compound	symmetry	system	method	remark	mean atomic volume [A^3/atom]	expt.
CaFe4Sb12	Im-3	no spin	PBEsol	-	22	-
Co3PdNi4 intermetallic	C2/m, no. 12	+2% (100) biaxial strain	SevenNet-0 (machine-learned potential)	-	12	-
orthorhombic SRO	-	-	MACE-MPA-0 (machine-learned potential)	-	13	volume = 12.08 Å³/atom (diffraction)
CdSr2O3	C2/c	-	r2SCAN	-	16	-
Hf1 S3 Se5 Sn3	P3m1, no. 156	-	r2SCAN+rVV10	-	25	-
Li3N	Pm-3m	-	HSE06	-	14	Li3N (P6/mmm): volume = 11.36 Å³/atom (diffraction)
ZrSnO4 (zirconium tin oxide)	I4_1md, no. 109	-	PBEsol	-	13	-
C9H11NO3	P1, no. 1	at 1 gigapascals	r2SCAN+D3(BJ)	-	8	C9H11NO3 (P1) at ambient pressure: volume = 9.32 Å³/atom (173 K, diffraction)
C2H6Hg	P2_1/c, no. 14	at 0.5 gigapascals	r2SCAN+rVV10	-	10	-
CdH12TeO9	R3	at 4.5 GPa	PBEsol	-	8	-
CdZn3PbO6 (cadmium zinc lead oxide)	R3m, no. 160	-	SevenNet-l3i5 (machine-learned potential)	-	14	-
Ba1 Hg1 I2 O2 Pb1	Cm, no. 8	-	vdW-DF-C09	-	27	-
Cu1 P1 S1 Si1	R3m, no. 160	-	HSE06	-	18	-
La2Ag3Al4Ge (lanthanum silver aluminum germanide)	P-4m2, no. 115	-	r2SCAN	-	21	-
CrTe5	Cmcm	-	BEEF-vdW	-	34	-
Pt2PdMn3 intermetallic	P3m1, no. 156	in the ferromagnetic phase	HSE06	doubtful	16	-